Calculated properties

Zn(C<sub>2</sub>H<sub>7</sub>ON<sub>4</sub>)(PO<sub>4</sub>) [P2<sub>1</sub>/c]
functional: r2SCAN+U, scaled to measurement
r²SCAN+U emission energy E<sub>em</sub> of Mn²⁺: 1.97 eV

SbS [P-3m1]
functional: r2SCAN+D4
B<sub>0</sub>: 31 GPa

Ag2MgSiS4 [Pc]
functional: hybrid DFT (HSE06)
calculated min. direct gap: 3.25 eV
calculated fundamental gap including spin–orbit effects: 3.13 eV

CdAlSbTe [R3m]
functional: r2SCAN+rVV10
density: 5.10 g/cc
energy of cohesion: 2.95 eV atom⁻¹

Mg2Pd5Sb [Pbam], (201) surface
functional: DFT (r2SCAN)
remark: on (201), next to Pd
r²SCAN co-adsorption energy of adjacent H<sub>2</sub> fragments: -1.04 eV

Sc8SnSb5 [I-4]
functional: r2SCAN+rVV10
modulus of rigidity: 41 GPa
Young's modulus (Y): 104 GPa

Li<sub>2</sub>FeCrO<sub>4</sub> [C2/m]
functional: r2SCAN+U
remark: the magnetic order is undecided
max. atomic moment: 3.98 Bohr magnetons
saturation magnetization: 0.33 T
magnetic energy difference ΔE = E<sub>other</sub> − E<sub>FM</sub> (lowest-energy other order): -45 meV per magnetic atom

TmMg<sub>7</sub> [Cmcm]
functional: DFT (r2SCAN)
density: 2.99 g/cc
formation energy with respect to competing phases: 3 meV/atom
density of states at the Fermi energy: 0.51 per eV per atom

Hg<sub>2</sub>SeS [R3m]
functional: r2SCAN+rVV10
elongation of the equilibrium morphology: 1.04
equilibrium crystal shape (ECS) flatness: 1
Wulff area fraction of the main facet family: 49 %
weighted surface energy γ̄ (Wulff shape): 0.329 J m⁻²
formation energy of a 5-nanometer particle: -0.135 eV atom⁻¹
sphericity Ψ of the equilibrium particle shape: 0.92

α-Ga<sub>2</sub>O<sub>3</sub> [R-3c], pH: 7
functional: a Pourbaix diagram (r2SCAN, with tabulated energies of ions and oxides)
aqueous decomposition free energy ΔG<sub>pbx</sub> at 1.23 V and pH 7: 0.00 eV atom⁻¹
proportion of atoms other than O and H forming aqueous or gaseous species at 1.23 V and pH 7: 0.00 %
volume of O-bearing solid corrosion products normalized to the volume of material consumed (pH 7, 1.23 V): 0.0

(3-1-21) Ir<sub>3</sub>Se<sub>8</sub> surface [R-3]
functional: r2SCAN+rVV10
surface energy per unit area: 0.99 J m⁻²

(11-20) In<sub>7</sub>Te<sub>10</sub> surface [R32]
functional: r2SCAN+rVV10
surface energy per unit area: 0.30 J m⁻²

chalcopyrite CuBS<sub>2</sub>
functional: DFT-PBEsol
modulus of rigidity: 68 GPa
Young's modulus (Y): 174 GPa

Mg<sub>2</sub>V<sub>4</sub>O<sub>9</sub> [C2/c]
functional: r2SCAN+U
formation energy from the elements: -2.64 eV atom⁻¹

Ba4SnSb4 [P42/nmc]
functional: r2SCAN+rVV10
density: 5.19 g/cc
formation energy with respect to competing phases: 16 meV/atom
energy of cohesion: 3.70 eV atom⁻¹

Cs<sub>6</sub>MgO<sub>4</sub> [P6<sub>3</sub>mc]
functional: r2SCAN+rVV10
calculated band gap E<sub>g</sub>: 2.05 eV

Ca3Ga2N4 [I41/acd]
functional: DFT (r2SCAN)
density: 4.23 g/cc
formation energy with respect to competing phases: 16 meV/atom
energy of cohesion: 4.36 eV atom⁻¹
measured: Ca3Ga2N4 (α, C2/c): density 4.211 g/cm³ (monoclinic, X-ray density)

LaPd2In2 [P21/m]
functional: DFT (r2SCAN)
density: 8.40 g/cc
formation energy with respect to competing phases: 28 meV/atom
energy of cohesion: 4.16 eV atom⁻¹
density of states at the Fermi energy: 0.51 per eV per atom

NbPSe [Immm]
functional: DFT-PBEsol
weighted surface energy γ̄ (Wulff shape): 0.71 J m⁻²
Wulff area fraction of the main facet family: 62 %
equilibrium crystal shape (ECS) flatness: 1.74
elongation of the equilibrium morphology: 1.2
sphericity Ψ of the equilibrium particle shape: 0.80
formation energy of a 5-nanometer particle: -0.706 eV atom⁻¹

Fe<sub>2</sub>Ga<sub>3</sub> [P-3m1]
functional: DFT (r2SCAN)
formation energy from the elements: -0.10 eV atom⁻¹

calcite-type GaBO<sub>3</sub>
functional: DFT (r2SCAN)
density: 4.96 g/cc
formation energy with respect to competing phases: -29 meV/atom
energy of cohesion: 5.82 eV atom⁻¹

Ag<sub>2</sub>Ga<sub>2</sub>Te<sub>3</sub>Se [C2]
functional: r2SCAN+rVV10
formation energy of the most stable exchange antisite pair: 1.12 eV

LaNiRuGe2 [P4/nmm]
functional: DFT (r2SCAN)
density: 8.13 g/cc
formation energy with respect to competing phases: 12 meV/atom
energy of cohesion: 5.24 eV atom⁻¹
density of states at the Fermi energy: 0.63 per eV per atom

MgSeO<sub>4</sub> [Cmcm]
functional: r2SCAN+U+rVV10
V/N: 11.9 Å³/atom

RaCa<sub>7</sub>Zr<sub>12</sub>O<sub>32</sub> [Cm]
functional: DFT (r2SCAN)
net spin moment: 0.00 Bohr magnetons per atom

CsCl-type MnRh, compare: elements
functional: DFT (LDA)
LDA equilibrium volume: 12.83 Å³/atom
LDA formation energy: 0.092 eV atom⁻¹
highest LDA on-site magnetic moment: 3.20 Bohr magnetons
measured: volume 14.10 Å³/atom (diffraction)

Zr<sub>6</sub>GaTe<sub>2</sub> [P-62m]
functional: DFT (r2SCAN)
modulus of rigidity: 48 GPa
Young's modulus (Y): 127 GPa

ZnSiO<sub>3</sub> [Cmme]
functional: hybrid DFT (HSE06)
calculated band gap E<sub>g</sub>: 5.39 eV

Zr<sub>8</sub>C<sub>3</sub>N<sub>2</sub> [C2/m]
functional: r2SCAN+rVV10
formation energy from the elements: -1.17 eV atom⁻¹

LuTaN<sub>2</sub> [P6<sub>3</sub>/mmc]
functional: DFT (r2SCAN)
V/N: 11.6 Å³/atom

Mg<sub>24</sub>InAl<sub>15</sub>N<sub>32</sub> [P1]
functional: r2SCANh
calculated band gap E<sub>g</sub>: 3.85 eV

pseudobrookite-type Sc<sub>2</sub>TiO<sub>5</sub>, neutral V<sub>Sc</sub>, Sc-rich
functional: DFT (r2SCAN)
formation energy E<sub>f</sub>: 12.66 eV